Simulation summary

PdAgZnTl (space group F-43m) by DFT (r2SCAN) -> atomic volume 17.4 Å³/atom
C18Br6 (space group Fdd2), at 1.5 GPa by rVV10 -> atomic volume 17.6 Å³/atom; vs experiment: C18Br6 (Fdd2) at ambient pressure: volume = 19.28 Å³/atom (150 K, diffraction)
Al3BAs3Sb (space group Amm2) by hybrid DFT (HSE06) -> atomic volume 21.8 Å³/atom
In₂B₂P₃As (space group P3m1) by OFR2 -> atomic volume 17.6 Å³/atom
La2FeIr4Si3 (space group P-4m2) by PET-OMat-S (machine-learned potential) (remark: not the ground state) -> atomic volume 17.7 Å³/atom
LaTaO₄ (space group I4₁/a), at 15 GPa by DFT (PBEsol) -> atomic volume 12.4 Å³/atom; vs experiment: LaTaO4 (Cmc21) at ambient pressure: volume = 13.61 Å³/atom (diffraction)
Zr₆N₆TeS₂ (space group P3̄1m) by DFT (r2SCAN) -> atomic volume 15.4 Å³/atom
MgCdSe2 (space group I-42d) by DFT (r2SCAN) -> atomic volume 27.5 Å³/atom
Al₃GaO₄ (space group C2), -2% biaxial strain in the (001) plane by hybrid DFT (HSE06) -> atomic volume 12.3 Å³/atom
Ag3Cu2NiSb2 (space group R3m) by DFT (PBEsol) -> atomic volume 16.3 Å³/atom
Cu₄InSn₂Sb (space group I4/mmm) by DFT (PBEsol) -> atomic volume 19.1 Å³/atom
Au₆In₅ (space group C2/m), -4.5% uniaxial strain along [100] by TM (remark: doubtful: it relaxed to a cell whose proportions differ from the given one's by over 8%) -> atomic volume 20.1 Å³/atom
SrCaPd₂CuGe₃ (space group P1), +1% uniaxial strain along [001] by DFT (PBEsol) -> atomic volume 19.6 Å³/atom
V3W2Al (space group P4/mmm) by DFT (r2SCAN) -> atomic volume 14.4 Å³/atom
V5Al2C3 (space group R-3m) by HSE12s -> atomic volume 10.9 Å³/atom
MoPt₅ (space group P6̄2m) by MACE-MPA-0 (machine-learned potential) -> atomic volume 15.6 Å³/atom